Simulation summary

r2SCAN run on monoclinic TiSiO₄ [P2/c] finished: average nearest-neighbor distance at the 6-coordinate Ti site = 1.966 Å
optPBE-vdW run on rhombohedral SnLa₂MgO₆ [R3̄], uniaxial strain ε = +0.8% along [0001] finished: V/N = 13 A^3/atom
rVV10 run on orthorhombic InYS₃ [Cmc2₁] finished: electron band mass = 0.33 m_e
LDA run on trigonal Zn₂Cu₂MgSr [P3̄m1] finished: density of states within about 0.2 eV of the Fermi energy = 0.457 states/eV per atom
LDA run on cotunnite-type SnCl₂ [Pnma] finished: min. optical phonon freq. at Γ (imag. as negative) = 27.71 cm^-1
SevenNet-0 (machine-learned potential) run on orthorhombic In₃SbTe₂ [Immm], under an applied pressure of 0.5 GPa finished: V/N = 30 A^3/atom
mBEEF run on rhombohedral Pb₃MgSe₃Te [R3m] finished: V/N = 34 A^3/atom
PET-OMat-S (machine-learned potential) run on monoclinic Au₂SiSe₃ [Cc] (remark: without LO-TO splitting) finished: highest phonon wavenumber at q = 0 (without LO–TO splitting) = 431 cm^-1
HSE12s run on rhombohedral SiP [R3m] finished: computed lowest direct band-gap energy E_dir = 2.660 eV [observed: SiP (Cmc21): band gap = 1.71 eV]
PBEsol run on In3P2As [P63mc] (remark: without LO-TO splitting) finished: highest phonon wavenumber at q = 0 (without LO–TO splitting) = 327 cm^-1
HSE06 run on monoclinic Fe₂RuOsP₈ [C2/m], uniaxial strain ε = +1% along [001] finished: min. optical phonon freq. at Γ (imag. as negative) = 125.1 cm^-1
PBEsol run on monoclinic CuZnCa₄O₆ [C2/m] finished: bulk modulus B0 = 119 GPa
TASK run on orthorhombic ordered Mg₀.₆Zn₀.₄Se₀.₄Te₀.₆ [Imm2] (remark: doubtful) finished: harmonic average of the effective mass of holes over crystal directions = 0.540 m_e
PBEsol run on monoclinic ordered NbAs₀.₂₅P₀.₇₅ [C2], (001) plane strained biaxially by +0.75% finished: computed energy band gap = 0.0 eV
PBEsol run on hexagonal InTi₆Sb₂ [P6̄2m] (remark: doubtful) finished: ρ(300 K) = 68 uOhm cm
PET-MAD-S 1.6 (machine-learned potential) run on tetragonal CdCu₂I₄ [I4̄2m] finished: bulk modulus B0 = 22 GPa
WC run on tetragonal NiLaN [P4₂/mmc] finished: density of states within about 0.2 eV of the Fermi energy = 0.520 states/eV per atom
PBEsol run on rhombohedral ordered Al₀.₈Ga₀.₂P₀.₂As₀.₈ [R3m] finished: ΔEf = -0.4 eV per atom
PET-OMAD-S (machine-learned potential) run on tetragonal Sc₄InY₃Te₄ [I4mm] finished: ΔEf = -0.8 eV per atom
PBEsol run on orthorhombic PbBa₂F₆ [Immm], +1.6% equibiaxial strain in (010), other strain components zero finished: computed lowest direct band-gap energy E_dir = 5.185 eV
PET-MAD-S 1.6 (machine-learned potential) run on orthorhombic Ir₂MoZr₃ [Cmmm] finished: V/N = 18 A^3/atom
HSE06 run on tetragonal AlMg₂CuS₄ [I4̄] finished: ρ = 2.690 g cm⁻³, average nearest-neighbor distance ⟨dNN⟩ = 2.321 Å, length of lattice vector a = 5.492 Å, unit cell dimension c = 10.94 Å, average nearest-neighbor distance at the 4-coordinate Mg site = 2.446 Å
HSE06 run on tetragonal Zn₂Ni₃W [P4/mmm] finished: C33 = 229.1 GPa, C44 = 123.0 GPa, ν_VRH = 0.290, longitudinal sound velocity vl (polycrystalline) = 5.235 km/s, speed of sound (shear waves, polycrystal) = 2.846 km/s, ΘD (elastic) = 410.8 K
PBEsol run on Cd5S3Te2 [Imm2] finished: ΔEf = -0.5 eV per atom